Within r²SCAN+U, LaMnSnO5 (space group Pc) is found to have a mean atomic volume of 13 Å³/atom. Y2Mo3N6 (space group P-62m) was studied in r2SCAN, where its mean atomic volume equals 12 Å³/atom. Measurements on K4HgP2 (R-3m) find a volume of 35.78 Å³/atom (diffraction). the potassium mercury phosphide K₄HgP₂ (space group No. 166) was studied in r²SCAN+rVV10, where its mean atomic volume equals 35 Å³/atom. Within r2SCAN, the zinc chromium nitride ZnCr₄N₅ (space group No. 87) is found to have a mean atomic volume of 9 Å³/atom. Within r2SCAN, Ba₂AgAu₆ intermetallic (space group No. 5) is found to have a mean atomic volume of 25 Å³/atom. Within r²SCAN+rVV10, BiSnCl5 (space group P21) is found to have a mean atomic volume of 28 Å³/atom. LaVAl₂ intermetallic (space group No. 166) was studied in r2SCAN, where its mean atomic volume equals 24 Å³/atom. Within r2SCAN, the lithium aluminum chromium sulfide LiAlCr₄S₈ (space group No. 216) is found to have a mean atomic volume of 18 Å³/atom.